Calculated properties

1. LiH2N (I-4), at 2 GPa: PBEsol volume 7 Å³ per atom [lab value: LiH2N (I-4) at ambient pressure: volume = 8.15 Å³/atom (diffraction)]
2. tetragonal Ru2Si3 (P-4c2), -3% strain applied along the [001] axis: PBEsol volume 13 Å³ per atom [lab value: unstrained Ru2Si3 (P-4c2): volume = 13.47 Å³/atom (diffraction)]
3. Al3AsSb2 (P3m1): PET-MAD-S 1.6 (machine-learned potential) volume 27 Å³ per atom
4. Br2CsISn (Amm2): r2SCAN volume 42 Å³ per atom
5. K2BiSbF12 (Cmmm), -1.5% uniaxial strain along [100]: PBE+D3(BJ) volume 18 Å³ per atom
6. C54-Si2Ti, under 12 GPa: PET-MAD-S 1.6 (machine-learned potential) volume 13 Å³ per atom [lab value: Si2Ti (Fddd) at ambient pressure: volume = 14.14 Å³/atom (diffraction)]
7. GaN3Sc2 (P-3m1): SevenNet-l3i5 (machine-learned potential) volume 11 Å³ per atom
8. Al2AsP (P-4m2), +3% uniaxial strain along [001]: PBE+D3(BJ) volume 22 Å³ per atom